Simulation summary

Cl4 Cs1 K3 (No. 166)
functional: PBE+D3(BJ)
directional harmonic mean hole mass ⟨1/m_h*⟩⁻¹: 1.845 m0

As2 In7 P5 (No. 5), C2-ordered, unlike-pair fraction 43%
functional: r2SCAN
ΔE relative to the C2 ordered structure (48% unlike pairs): -0.128 meV atom⁻¹

Ti (P6/mmm)
functional: PBEsol
elastic tensor component C13: 57.84 GPa
elastic tensor component C33: 261.0 GPa
elastic tensor component C44: 56.23 GPa
Poisson's ratio (Voigt–Reuss–Hill average): 0.272
v_L (polycrystal): 6.508 km s⁻¹
transverse sound velocity v_t of the polycrystalline aggregate: 3.643 km s⁻¹
measured: C13 = 60.8 GPa (300 K, measured polycrystal stiffness), C33 = 228.4 GPa (300 K, measured polycrystal stiffness), C44 = 70.5 GPa (300 K, measured polycrystal stiffness); Ti (P63/mmc): Poisson's ratio = 0.31 (polycrystal, 298 K), longitudinal speed of sound = 5.99 km/s (298 K); Ti (phase not stated): transverse speed of sound = 3125 m/s (polycrystal, 293 K, isotropic, unbounded solid)

cubic cadmium telluride (No. 216), (111) plane strained biaxially by +2%
functional: r2SCAN
average volume per atom: 36.1 Å^3/atom
measured: unstrained CdTe (F-43m): volume = 34.01 Å³/atom (diffraction)

F1 Li2 Mn1 O2 (No. 9), (001) plane strained biaxially by -1%
functional: r2SCAN
net spin moment: 0.67 μB/atom

SnSi2 (P3m1)
functional: GFN1-xTB (tight binding)
average volume per atom: 25.1 Å^3/atom

Mo1 S1 Te1, sheet, biaxially strained in plane by +2%
functional: r2SCAN
remark: doubtful
CBM depth below vacuum: 3.77 eV

Al1 As1 B2 N2 (No. 8)
functional: r2SCAN+rVV10
directional harmonic mean hole mass ⟨1/m_h*⟩⁻¹: 1.115 m0

cubic perovskite lead titanate
functional: HSEsol
calculated E_g: 2.66 eV

Cd2 Te3 Zn1 (No. 119), -1% [001] uniaxial strain
functional: PBEsol
conduction-band effective mass: 0.06 m0

Cd1 Mo1 O6 Si1 (No. 149)
functional: PET-MAD-S 1.6 (machine-learned potential)
elastic tensor component C44: 36.58 GPa
Poisson's ratio (Voigt–Reuss–Hill average): 0.332
v_L (polycrystal): 6.360 km s⁻¹
transverse sound velocity v_t of the polycrystalline aggregate: 3.187 km s⁻¹
Θ_D (elastic): 476.0 K

HfZrO4 (P-4m2), -1.6% uniaxial strain along [110]
functional: LDA
average volume per atom: 10.6 Å^3/atom

Ba2 O6 Si1 Ti1 (No. 225)
functional: MACE-MPA-0+D3(BJ) (machine-learned potential)
bulk modulus K: 195 GPa

Mo1 S1 Se3 W1, sheet
functional: HSE06
calculated E_g: 2.06 eV

Hf2PtNiSn2 (R3m)
functional: PBEsol
remark: doubtful
cell parameter along the c axis: 21.40 Å

Ti2WMoSi4 (Pm)
functional: PET-MAD-S 1.6 (machine-learned potential)
remark: doubtful: it relaxed to a cell whose proportions differ from the given one's by over 8%
Voigt–Reuss–Hill shear modulus: 101.7 GPa
modulus of elasticity (Hill average): 257.4 GPa

AgIO3 (silver iodate) (No. 173)
functional: PBEsol
directional harmonic mean hole mass ⟨1/m_h*⟩⁻¹: 2.721 m0

C1 Ge2 Hf1 Si2 (No. 156)
functional: LDA
density of states N(E) averaged over approximately E_F ± 0.2 eV: 0.427 states/eV per atom

Ba1 Co1 O1 S1 (No. 63)
functional: RPBE
density of states N(E) averaged over approximately E_F ± 0.2 eV: 0.383 states/eV per atom
DOS spin polarization near E_F: -92.40 %
maximum atom-resolved spin moment: 2.318 μB
measured: ordered moment = 2.75 μB (orthorhombic, BaZnSO type, for Co, neutron powder diffraction)

Fe1 O6 Sn2 Ta1 (No. 123)
functional: SevenNet-0 (machine-learned potential)
remark: not the ground state
lowest q = 0 optical phonon frequency ν_opt (minus sign if imaginary): -192.9 cm-1

Mg6 S4 Se1 Te1 (No. 156)
functional: PBEsol
formation energy from the elements: -1.26 eV/atom

Al1 Ga1 In2 P4 (No. 1), Cm-ordered, unlike-pair fraction 46%
functional: PBEsol
average volume per atom: 22.7 Å^3/atom

F4 Ga1 Li1 (No. 166)
functional: SevenNet-0 (machine-learned potential)
remark: without LO-TO splitting
highest Γ-point phonon frequency: 552 cm-1

Ge1 S1 Sb2 Te3, sheet
functional: HSE06
calculated E_g: 0.46 eV

Sn2CSi5 (Cmm2), -2.25% uniaxial strain along [010]
functional: PBE0
remark: doubtful: the k-points may have missed a band edge, or a crossing of bands
calculated lowest direct bandgap: 0.385 eV

Pb2HfTiO6 (P4/mmm)
functional: LDA
average volume per atom: 12.7 Å^3/atom

In3 Lu1 (No. 221)
functional: PBEsol
remark: doubtful
mean magnitude of the group velocity on the Fermi surface: 7.378 10⁵ m/s

La1 Ru6 Si4 Y1 (No. 47), under biaxial strain of -3% in the (010) plane, other dimensions fixed
functional: PBEsol
mean nearest-neighbor separation: 2.476 Å
d_min(Si–first shell): 2.343 Å
maximum first-shell bond length around silicon: 2.372 Å

W3MoO12 (P4)
functional: PBEsol
remark: doubtful
conduction-band effective mass: 0.23 m0

Co3 In3 Tl4 (No. 229)
functional: PBE
net spin moment: 0.31 μB/atom

ScPb2BiO6 (Amm2)
functional: HSE06
calculated E_g: 0.64 eV

Pb2Zr2Ni3O8 (I4/mmm)
functional: PBE
density of states N(E) averaged over approximately E_F ± 0.4 eV: 0.284 states/eV per atom
DOS spin polarization near E_F: -14.47 %
maximum atom-resolved spin moment: 0.472 μB